Q: What does GGA-PBEsol give for TiPtGe2 (Pmc21)?
A: The volume is 16 Å³/atom.

Task: estimate the r²SCAN+rVV10 result for Ti6C2O (P42/mnm).
Answer: volume 13 Å³/atom

Task: estimate the GAM result for BaBr₆V (R-3, no. 148) (remark: doubtful: it relaxed to a cell whose proportions differ from the given one's by over 8%).
Answer: volume 33 Å³/atom

Task: estimate the r2SCAN meta-GGA result for Ti4VGe3 (I4/mcm).
Answer: volume 15 Å³/atom

Q: What does MEAM (force field) give for MoPt₃ (P6₃/mmc, no. 194)?
A: The volume is 15 Å³/atom.

Q: What does GGA-PBEsol give for AlAs₂B₄P₃ (Imm2, no. 44)?
A: The volume is 14 Å³/atom.

Task: estimate the GGA-PBEsol result for HfMn₂Ta (Fm-3m, no. 225).
Answer: volume 14 Å³/atom

Q: What does GGA-PBEsol give for Sr8Ir4CoPd3 (R3m)?
A: The volume is 32 Å³/atom.

Q: What does GGA-PBEsol give for CuTa₉ (Cmmm, no. 65)?
A: The volume is 17 Å³/atom.

Task: estimate the HSE06+D3(BJ) result for TaNbS4 (P-3m1) (+1% biaxial strain in the (0001) plane).
Answer: volume 18 Å³/atom

Task: estimate the PET-OMat-S (machine-learned potential) result for Fe₂SiZn (P4/mmm, no. 123).
Answer: volume 11 Å³/atom

Experimentally, SeZn (F-43m) has a volume of 22.76 Å³/atom (diffraction).
Q: What does r²SCAN+D3(BJ) give for SeZn (P6₃/mmc, no. 194)?
A: The volume is 19 Å³/atom.

Task: estimate the MACE-MPA-0 (machine-learned potential) result for Mg4La4BiSb3O2 (Amm2).
Answer: volume 24 Å³/atom

As measured, O6Sb2Zn (P42/mnm) has a volume of 11.19 Å³/atom (diffraction).
Q: What does GGA-PBEsol give for O₆Sb₂Zn (P-31m, no. 162)?
A: The volume is 12 Å³/atom.

Task: estimate the r2SCAN meta-GGA result for Cu₂Se₃Si (Cc, no. 9) ((010)-plane biaxial strain: -1.6%).
Answer: volume 20 Å³/atom

In the lab, unstrained GeMn2Se4 (Pnma) shows a volume of 23.35 Å³/atom (diffraction).
Task: estimate the r2SCAN meta-GGA result for GeMn₂Se₄ (I-42m, no. 121) (-0.8% uniaxial strain parallel to [001]) (remark: doubtful: it relaxed to a cell whose proportions differ from the given one's by over 8%).
Answer: volume 26 Å³/atom

Q: What does AM05 give for BiNaO₆SrZr (F-43m, no. 216)?
A: The volume is 14 Å³/atom.

Task: estimate the PET-OMat-S+D3(BJ) (machine-learned potential) result for AsIn₅Sb₂SnTe (P1, no. 1) ((001)-plane biaxial strain: +3%).
Answer: volume 35 Å³/atom

Task: estimate the CHGNet 0.3.0+D3(BJ) (machine-learned potential) result for F₈TlV (Amm2, no. 38) (-1% uniaxial strain parallel to [001]).
Answer: volume 14 Å³/atom

Task: estimate the r2SCAN meta-GGA result for MoRh6Sn (P4/mmm).
Answer: volume 15 Å³/atom

Q: What does MS2 give for BeHg₃SeTe₃ (Amm2, no. 38)?
A: The volume is 30 Å³/atom.

Q: What does HSE06 hybrid DFT give for IrMn8 (I4/mmm) (remark: not the ground state; doubtful)?
A: The volume is 11 Å³/atom.

Q: What does HSE06 hybrid DFT give for CdPb₅SeTe₅ (P3m1, no. 156) ((0001)-plane biaxial strain: -1.6%)?
A: The volume is 32 Å³/atom.

Task: estimate the GGA-PBEsol result for Pt₂Ta₅V (P-4m2, no. 115) (AFM, alternating (110) planes).
Answer: volume 16 Å³/atom

Q: What does GFN1-xTB (tight binding) give for C₃Ge₃Si₄ (Cm, no. 8) ((100)-plane biaxial strain: +1.5%)?
A: The volume is 16 Å³/atom.

Q: What does r2SCAN meta-GGA give for InNTi₂ (P6₃/mmc, no. 194) (-0.8% uniaxial strain parallel to [1-100])?
A: The volume is 14 Å³/atom.

Task: estimate the MS-B86bl result for Sc3Ir2Ag3 (P-62m).
Answer: volume 19 Å³/atom

Task: estimate the MACE-MPA-0 (machine-learned potential) result for Sc4PtInAlGa (R3m).
Answer: volume 20 Å³/atom

When unstrained Nb4O5 (P42/nmc) is measured, the volume is 11.83 Å³/atom (diffraction).
Task: estimate the PET-OMat-S (machine-learned potential) result for Nb₄O₅ (P4₂/nmc, no. 137) ((110)-plane biaxial strain: -2.4%).
Answer: volume 12 Å³/atom

Q: What does PET-OMAD-S+D3(BJ) (machine-learned potential) give for Br₃Se (Cm, no. 8)?
A: The volume is 28 Å³/atom.

Task: estimate the GGA-PBEsol result for FeMnPtTi (Pmmm, no. 47) (-2.4% uniaxial strain parallel to [001]).
Answer: volume 13 Å³/atom

Q: What does PET-OMat-S (machine-learned potential) give for LaCa6 (R-3)?
A: The volume is 41 Å³/atom.